ZrSi3C4 (#160) / DFT-PBEsol / energy of formation: 0.64 eV per atom
Mg2PbSnS4 (#65) / DFT (r2SCAN) / computed band gap: 0.00 eV
MoSnS4 (#65) / DFT (r2SCAN) (remark: doubtful: it includes the strain energy of another functional's geometry) / energy of formation: -0.37 eV per atom
Ba6SiGeO10 (I-42m), -0.5% biaxial strain in the (110) plane / DFT-PBEsol (remark: doubtful) / hole mass (harmonic mean over directions): 1.137 m_e
MnCoPd3Ni3 (P-4m2) / PET-OMat-S (machine-learned potential) / volume: 12.9 Å³ per atom
NaInF4 (#166) / DFT (LDA) (remark: without LO-TO splitting) / top optical phonon: 485 cm⁻¹
Li2RhGa (#216), +3% biaxial strain in the (001) plane / DFT-PBEsol (remark: doubtful) / energy relative to the unstrained cell: 7.490 meV/atom
MnCoS2 (R-3m), +2% uniaxial strain along [0001] / DFT-PBEsol / lattice constant a: 3.400 Å / lattice constant c: 16.30 Å / density: 5.436 g/cm³ / mean distance to the nearest neighbour: 2.350 Å / shortest distance from S to its first shell of neighbours: 2.310 Å / longest distance from S to its first shell of neighbours: 2.470 Å
Hf2ZrMoN4 (#156), at 5 GPa / DFT-PBEsol / lattice constant a: 3.019 Å / lattice constant c: 11.33 Å / density: 11.15 g/cm³ / mean distance to the nearest neighbour: 2.224 Å / shortest distance from Zr to its first shell of neighbours: 2.294 Å / longest distance from Zr to its first shell of neighbours: 2.310 Å
MgZnO2 (P-4m2), -1.2% biaxial strain in the (100) plane / rigid-ion Morse (force field) / lowest optical phonon at the zone centre (negative if imaginary): 194.6 cm⁻¹
ordered Ba0.5Sr0.5HfO3 (#44), at 10 GPa / DFT (r2SCAN) (remark: doubtful: two programs disagree under PBEsol) / shortest distance from Ba to its first shell of neighbours: 2.614 Å
silica (#9) / DFT-PBEsol / lattice constant a: 5.087 Å / lattice constant b: 8.728 Å / lattice constant c: 8.379 Å / density: 2.146 g/cm³ / mean distance to the nearest neighbour: 1.616 Å / β of the conventional cell: 91.56 ° [measured: a = 18.49, b = 4.991 Å (single crystal, single-crystal X-ray diffraction, on the paper's own axes), density 2.26 g/cm³ (low tridymite (monoclinic))]
Ni5BiAs (#227) / DFT-PBE / lattice constant a: 11.59 Å
HfSnTe2Se2 (C2), -1.5% uniaxial strain along [100] / hybrid DFT (HSE06) / computed band gap: 0.95 eV
2H-aluminum phosphide, on the lattice of GaP / DFT-PBEsol (remark: without LO-TO splitting) / top optical phonon: 443 cm⁻¹
silicon carbide (#156), at 3 GPa / GFN1-xTB (tight binding) / mean electron mass: 0.60 electron masses [measured: SiC (α, P63mc) at ambient pressure: electron mass 0.6 m_e (averaged effective mass)]
ordered Hf0.25Zr0.5Ti0.25N (#25), +2% biaxial strain in the (001) plane, other dimensions held / DFT-PBEsol / energy relative to the unstrained cell: 17.37 meV/atom / mean in-plane stress, positive in tension: 12.15 GPa
MgYAuPb (F-43m) / AM05 / computed band gap: 0.00 eV
NaAuBr2 (#166) / DFT-PBEsol / mean electron mass: 0.24 electron masses
FePt2 (#139) / DFT-PBE / net moment: 1.20 μB per atom
InGaO3 (R-3) / HSE06@PBE / computed band gap: 2.96 eV [measured: InGaO3 (β-Ga2O3 type, C2/m): band gap 3.3 eV (approximate)]
ordered Mg0.5Zn0.5Cl2 (#10), on the lattice of CdZnCl4 / PBE+D3(BJ) (remark: without LO-TO splitting) / top optical phonon: 308 cm⁻¹
hafnium germanate (#115) / DFT-PBEsol / density: 8.401 g/cm³ / mean distance to the nearest neighbour: 1.941 Å / lattice constant a: 3.419 Å / lattice constant c: 5.328 Å / mean distance from the Ge site to its 4 nearest neighbours: 1.915 Å
ordered PbHf0.5Ti0.5O3 (#25), +1.2% biaxial strain in the (100) plane / DFT-PBE / lattice constant a: 4.027 Å / lattice constant b: 8.112 Å / lattice constant c: 4.348 Å / density: 8.613 g/cm³ / mean distance to the nearest neighbour: 2.054 Å / shortest distance from O to its first shell of neighbours: 1.752 Å